Simulation summary

DFT-PBE gives epsilon-TaN (P-62m) a N(EF) of 0.091 states/eV per atom.
DFT-r2SCAN gives SnSi3O8 (P-4m2) a me* of 0.75 m₀.
SevenNet-0 (machine-learned potential) predicts that CdP4 (P2_1/c) (+1.5% uniaxial strain along [001]) has a mean atomic volume of 21 Å³/atom. Experimentally, unstrained CdP4 (P21/c) has a volume of 20.67 Å³/atom (diffraction).
DFT-PBEsol predicts that fcc Ag has an elastic modulus C44 of 53.21 GPa, a Hill-averaged Poisson ratio of 0.367, a vL (polycrystal) of 3.919 km s⁻¹, a shear sound speed (polycrystalline) of 1.798 km s⁻¹ and a Debye temperature (elastic) of 236.4 K. In the lab, it shows a C44 of 44.8 GPa (single crystal, 293 K, ultrasonic), a Poisson's ratio of 0.37 (polycrystal, 295 K), a longitudinal speed of sound of 3640 m/s, or 3.64 km/s (fcc, 293 K), a transverse speed of sound of 1.6 km/s (isotropic) and a Debye temperature of 216 K (single crystal, from elastic constants, from literature single-crystal elastic constants).
DFT-PBE gives MgZn3Te4 (I-42m) (+1.6% uniaxial strain along [110]) a calculated band gap Eg of 1.5 eV. Measurements on unstrained MgZn3Te4 (alloy, F-43m) find a band gap of 2.4 eV (UV-vis-NIR transmittance).
MS2 predicts that CuSn2ZnO4 (P4mm) (at 2 GPa) has an average DOS within approximately ±0.2 eV of the Fermi level of 0.203 states/eV per atom.
DFT-PBEsol predicts that Mg2ZnAs2 (I4/mmm) (remark: without LO-TO splitting) has a highest-frequency Γ mode without LO–TO splitting of 327 cm^-1.
DFT-r2SCAN gives rhombohedral KNbO3 (R3m) a me* of 0.92 m₀.
DFT-r2SCAN gives β-NiZn (Pm-3m) a mean atomic volume of 12 Å³/atom. Measurements on it find a volume of 12.30 Å³/atom (diffraction).
DFT-PBEsol gives CdHgSTe (P3m1) (-1.5% biaxial strain in the (0001) plane) a perpendicular strain ε⊥ along the (0001) normal of 1.232 %.
DFT-r2SCAN predicts that TaCuAl (Amm2) has an average DOS within approximately ±0.4 eV of the Fermi level of 0.522 states/eV per atom.
DFT-PBEsol predicts that HfMo2 (Fd-3m) has an average DOS within approximately ±0.2 eV of the Fermi level of 0.522 states/eV per atom.
DFT-PBE gives Ni5Au3 (I4/mmm) (-3% biaxial strain in the (110) plane, other dimensions held) a magnetic moment per atom of 0.3 μB per atom.
PBEsol+D3 predicts that CsCl-type CsBr (Pm-3m) (at 1 GPa) has a mean atomic volume of 36 Å³/atom.
rigid-ion Morse (force field) gives Al2ZrO5 (Cmcm) (+3% biaxial strain in the (001) plane) an energy difference ΔE with respect to the unstrained lattice of 20.17 meV/atom and a ⟨σ∥⟩ (tension positive) of 9.128 GPa.
DFT-r2SCAN gives VTaC2 (P-6) (-1.2% biaxial strain in the (11-20) plane) (remark: doubtful: the average over energy may be far from the value at the Fermi level itself, and can even change the other way) an average DOS within approximately ±0.4 eV of the Fermi level of 0.467 states/eV per atom.
HSE03 gives GeSb2Se4 (I-4m2) (at 1.5 GPa) (remark: doubtful: the step to a band edge, which was taken from another method's bands, may not hold here) a calculated band gap Eg of 0.0 eV.
DFT-r2SCAN predicts that LiMnVF6 (P4_2nm) (-2.25% biaxial strain in the (110) plane, other dimensions held) has a magnetic moment per atom of 0.8 μB per atom.
DFT-PBE predicts that W (Im-3m) has an elastic modulus C44 of 142.8 GPa, a Hill-averaged Poisson ratio of 0.290, a vL (polycrystal) of 5.151 km s⁻¹, a shear sound speed (polycrystalline) of 2.802 km s⁻¹ and a Debye temperature (elastic) of 368.2 K. Experimentally, W (Im-3m) has a C44 of 151.5 GPa (single crystal), a Poisson's ratio of 0.27 (polycrystal, 298 K, typical value, isotropic), a longitudinal speed of sound of 5.18 km/s (ultrasonic), a transverse speed of sound of 2.89 km/s (polycrystal, 295 K) and a Debye temperature of 310 K (3-layer polytype, calorimetric, Debye curve fitted where Cm = half of 3R).
PET-OMat-S (machine-learned potential) predicts that Sc3InAlN5 (R3m) (+2.4% biaxial strain in the (0001) plane) has an energy difference ΔE with respect to the unstrained lattice of 17.56 meV/atom and a ⟨σ∥⟩ (tension positive) of 10.03 GPa.
GFN1-xTB (tight binding) predicts that willemite-II Si3N4 (I-43d) (at 6 GPa) has a calculated lowest direct band-gap energy E_dir of 4.963 eV. Experimentally, Si3N4 (γ, spinel, Fd-3m) at ambient pressure has a band gap of 5.05 eV.
rSCAN predicts that a two-dimensional crystal of PtSSe (remark: doubtful) has an E_vac − E_CBM of 5.0 eV.
r²SCAN+D3(BJ)-ATM predicts that In3AlO6 (Cm) has a me* of 0.23 m₀.
PET-MAD-S 1.6 (machine-learned potential) predicts that zinc-blende CuCl (started as R3m) has a mean atomic volume of 19 Å³/atom. As measured, it has a volume of 19.90 Å³/atom (diffraction).
DFT-PBEsol gives Nb2MnB2 (P4/mbm) (spins ferromagnetic) a lattice parameter along the a axis of 5.800 angstrom, a length of lattice vector c of 3.278 angstrom, a mass density of 7.904 g/cm³ and an average nearest-neighbor distance of 2.153 angstrom.
PBE+U gives Ba4VO6 (R-3c) a formation energy of -2.9 eV/atom.
DFT-PBEsol gives a sheet of In2Ga2Se3Te (+1.5% biaxial strain in its plane) an energy difference ΔE with respect to the unstrained lattice of 2.468 meV/atom and an average in-plane stress (tensile positive) of 1.000 N/m.
DFT-PBE predicts that Sn2Ge5Si (P3m1) has an average DOS within approximately ±0.2 eV of the Fermi level of 0.103 states/eV per atom.
DFT-r2SCAN predicts that ScAlN2 (P4/mmm) has a calculated lowest direct band-gap energy E_dir of 1.143 eV.
DFT-PBEsol predicts that EuGaO3 (C2/m) (+1.6% uniaxial strain along [100]) has an average DOS within approximately ±0.2 eV of the Fermi level of 0.875 states/eV per atom, an electron spin polarization in an energy window around EF of 100 %, a maximum local spin moment of 5.973 μB, an energy difference ΔE with respect to the unstrained lattice of 1.278 meV/atom and a σ (uniaxial, tension positive) of 1.883 GPa.
rev-vdW-DF2 gives a two-dimensional crystal of SnGeSeTe (-1.6% uniaxial strain along a shortest lattice vector) a lattice parameter along the a axis of 4.146 angstrom, a cell length b of 4.639 angstrom, an average nearest-neighbor distance of 2.728 angstrom, a thickness between the outermost atoms of 8.751 angstrom, a distance from tin to the closest atom in its first coordination shell of 2.746 angstrom and a longest Sn–X distance (X = first-shell neighbor) of 3.294 angstrom.
SCAN gives In3GaSb4 (P-43m) a mean atomic volume of 33 Å³/atom.